Benchmark for C6H18HgMnN4Sb2Se5 (P-1)

Volume. Calculations give 12.45 Å³/atom with r2SCAN+rVV10. Measurements give 12.73 Å³/atom (296 K, diffraction).